Calculations on strontium stannate (space group P6_3/mmc, No. 194) with r2SCAN yield a volume of 15 Å³ per atom. Measurements on SrSnO3 (Pnma) find a volume of 13.07 Å³/atom (diffraction). Calculations on ordered Ag2Te0.5Se2.5 (space group I4/m, No. 87) with r2SCAN yield a volume of 22 Å³ per atom. With r2SCAN+rVV10, we obtain for BePo31Tb32 (space group Pm-3m, No. 221) a volume of 31 Å³ per atom. Calculations on CaGeN (space group P-3m1) with r2SCAN yield a volume of 18 Å³ per atom. With r2SCAN+rVV10, we obtain for K3SnTe3 (potassium tin telluride) (space group P2_1/c, No. 14) a volume of 40 Å³ per atom. When K3SnTe3 (P21/c) is measured, the volume is 40.08 Å³/atom (diffraction). With OFR2, we obtain for ErZn12 intermetallic (space group I4/mmm, No. 139) a volume of 15 Å³ per atom. In the lab, ErZn12 (I4/mmm) shows a volume of 15.65 Å³/atom (diffraction). Calculations on CrBr3 (space group R-3) with r2SCAN+rVV10 yield a volume of 26 Å³ per atom. When it is measured, the volume is 25.74 Å³/atom (diffraction). With HSE06, we obtain for MgV2O5 (magnesium vanadium oxide) (space group Cmcm, No. 63) a volume of 13 Å³ per atom. With r2SCAN, we obtain for Th7Co3 intermetallic (space group P6_3mc, No. 186) a volume of 25 Å³ per atom. Experiment gives it a volume of 25.82 Å³/atom (diffraction). With r2SCAN+rVV10, we obtain for Y2HfS5 (yttrium hafnium sulfide) (space group Pnma, No. 62) a volume of 20 Å³ per atom. As measured, it has a volume of 19.96 Å³/atom (diffraction). Calculations on PtCr2O8 (platinum chromium oxide) (space group P-3, No. 147) with r2SCAN+rVV10 yield a volume of 13 Å³ per atom. With r2SCAN, we obtain for Cu2Au intermetallic (space group P-3m1, No. 164) a volume of 14 Å³ per atom. With r2SCAN, we obtain for Tb2SiO4Se (space group Pbcm) a volume of 14 Å³ per atom. In the lab, it shows a volume of 14.25 Å³/atom (153 K, diffraction). With HSE06+D3, we obtain for AlAu3N20O56 (space group P-1, No. 2) a volume of 13 Å³ per atom. With HSE06, we obtain for ClO3SnTb (space group C2/m, No. 12) a volume of 16 Å³ per atom. Calculations on monoclinic GeP (space group C2/m) with r2SCAN+rVV10 yield a volume of 21 Å³ per atom. In the lab, it shows a volume of 20.75 Å³/atom (90 K, diffraction). With r2SCAN+U, we obtain for CaAg2O4 (calcium silver oxide) (space group I4_1/a, No. 88) a volume of 13 Å³ per atom. With r2SCAN, we obtain for Ba7N8O16Ta8Zr (space group Pm, No. 6) a volume of 14 Å³ per atom. With r2SCAN+U, we obtain for Ca8BiMo15O32 (calcium bismuth molybdenum oxide) (space group C2/m, No. 12) a volume of 13 Å³ per atom. With HSE06, we obtain for LiAg3Ga20S32 (lithium silver gallium sulfide) (space group I-42m, No. 121) a volume of 22 Å³ per atom. Calculations on HgMoN2 (mercury molybdenum nitride) (space group P6_3/mmc, No. 194) with r2SCAN+rVV10 yield a volume of 12 Å³ per atom. With r2SCAN, we obtain for MgIrIn (space group Pmmm) a volume of 20 Å³ per atom. Calculations on MgP2 (magnesium phosphide) (space group Pna2_1, No. 33) with r2SCAN+rVV10 yield a volume of 23 Å³ per atom. Calculations on SiTe4Zn2 (space group I-4, No. 82) with r2SCAN yield a volume of 30 Å³ per atom.